Computed values

When a (11-20)-oriented surface of Pb3 S2 Se3 Sn2 [No. 166] (d_slab = 6.4 Å) is calculated with GGA-PBE, the electron affinity χ is 4.0 eV. We ran HSE06@PBE on MgZn2Cd3O6 [C2] and found that its theoretical band gap is 1.8 eV. Experimentally, bulk In0.5Ga0.5Sb (alloy, F-43m) has a band gap of 0.43 eV. We ran LDA on a (11-20)-oriented surface of CuPt-ordered In0.5Ga0.5Sb (d_slab = 8.9 Å) and found that its theoretical band gap is 0.6 eV. When a 2D form of As4 I4 Ir3 Rh1 is calculated with GGA-PBE, the N(E) within ~0.4 eV of EF is 0.601 states/eV per atom. When a 2D form of ordered Hf0.75Zr0.25S2 [No. 10] (number of layers: 2) is calculated with PBE+D3(BJ), the electron affinity χ is 5.3 eV. We ran rSCAN on Ti at the Sn position in Ag1 Se2 Sn1 [No. 166] (x_Ti = 25%) and found that its N(E) within ~0.4 eV of EF is 0.278 states/eV per atom. When the (001) surface of rock-salt RbCl [Fm-3m] (13.1 Å film) is calculated with PBE+D3, the ionization potential (IP) is 6.0 eV. We ran GGA-PBEsol on a neutral F interstitial in Ba2TiPbO6 [P4mm] (30-atom cell) (remark: doubtful) and found that its theoretical maximum gap around the Fermi energy is 0.425 eV. We ran HSE06@PBE on a (001)-oriented surface of Mg2 O3 Zn1 [No. 71] (d_slab = 9.1 Å) and found that its theoretical band gap is 3.0 eV. As measured, SrTiO3 (I4/mcm) has a volume of 11.84 Å³/atom (diffraction). When tetragonal SrTiO3 [No. 140] is calculated with SevenNet-0 (machine-learned potential), the volume per atom is 12 A^3/atom. We ran SCAN on a 2D form of ordered GaTe0.5Se0.5 (remark: doubtful) and found that its ionization potential (IP) is 5.2 eV. We ran r²SCAN on a neutral O vacancy (site 2 of 3) in Ge3SiO8 [Immm] (36-atom cell, from the pure elements) and found that its E_form is 5.1 eV. When the (010) surface of WMoGeSi3 [Amm2] (6.8 Å film) is calculated with PW91, the WF is 4.3 eV. When a 2D form of ordered Sb2S1.5Te1.5 [No. 8] (number of layers: 2) is calculated with PET-OMAD-S+D3(BJ) (machine-learned potential), the cleavage energy is 0.7 J/m^2. We ran GGA-PBEsol on a (100)-oriented surface of Cu1 In2 P1 S2 [No. 119] (d_slab = 4.0 Å) and found that its surface energy per unit area is 0.5 J/m^2. When AlBN2 [R3m] is calculated with GGA-PBEsol, the max. Γ phonon freq. (computed cell) is 1022 cm-1. We ran GGA-PBEsol on a (100)-oriented surface of Ge3 Si2 Sn1 [No. 119] (hydrogen-terminated film, 8.1 Å thick) and found that its theoretical Eg (direct) is 0.800 eV. When C substituting for Ge in GeSi5 [P-1] (1 in 4) is calculated with r²SCAN, the theoretical maximum gap around the Fermi energy is 0.326 eV and the theoretical HOMO-LUMO energy gap ΔEHL is 0.326 eV. We ran PBE+U on a (100)-oriented surface of O4 Ti1 V1 [No. 31] (d_slab = 7.4 Å) and found that its net magnetization is 0.2 Bohr magnetons per atom. We ran revPBE on the (110) surface of Sc4InN5 [C2/m] (12.1 Å film) and found that its theoretical Eg (direct) is 0.974 eV. We ran PBE+D3(BJ) on a sheet of SnSeS [P1] (1 layer) and found that its cleavage energy is 0.3 J/m^2. When Cl at the S position (site 2 of 4) in ordered In0.25Ga0.75S [No. 156] (substituted fraction x = 1/16) is calculated with vdW-DF-cx (remark: doubtful: it includes the strain energy of another functional's geometry), the substitution energy E_sub is 0.4 eV. When a neutral Cd-site vacancy (next to 4 Se) in Cd3 S1 Se2 [No. 119] (relative to the pure elements, supercell of 30 atoms) is calculated with r²SCAN, the E_form is 3.9 eV. We ran r²SCAN on neutral interstitial C in C3 Nb1 Ta2 [No. 164] (24 atoms per supercell) and found that its maximum displacement of a host atom from its unrelaxed position is 0.280 Å. We ran PET-MAD-S 1.6 (machine-learned potential) on Lu1 P2 Sc1 [No. 123] and found that its volume per atom is 20 A^3/atom. We ran optB88-vdW on a (110)-oriented surface of B2 PtAl [No. 221] (d_slab = 10.9 Å) and found that its WF is 5.0 eV. When vanadium at the Mo position (site 2 of 2) in ordered W0.25Mo0.75Te2 [No. 187] (substituted fraction x = 1/9) is calculated with rev-vdW-DF2 (remark: doubtful: the moment doesn't fit the electron count, so bands are partly filled on this k-mesh), the total magnetic moment per cell is 0.542 μB and the maximum atom-resolved spin moment is 0.239 μB. We ran HSE on a 2D form of Bi1 S1 Sb1 Te2 and found that its ionization potential (IP) is 5.4 eV. When a 2D form of O4 Pb3 Sn1 [No. 107] (1 layer thick) is calculated with r²SCAN+rVV10 (remark: doubtful), the ionization potential (IP) is 4.5 eV. We ran GGA-PBE on Cd2 Mg1 Te3 [No. 156] and found that its E_f is -0.6 eV atom⁻¹. We ran r²SCAN on a neutral Ge-site vacancy (next to 1 Se and 5 Te) in Ge2 Se3 Sn4 Te3 [No. 6] (relative to the pure elements, supercell of 24 atoms) and found that its E_form is 0.2 eV. When MnB (Pnma) is measured, the saturation moment per atom is 0.96 μB (0 K). We ran GGA-PBEsol on FeB-type MnB and found that its net magnetization is 0.9 Bohr magnetons per atom.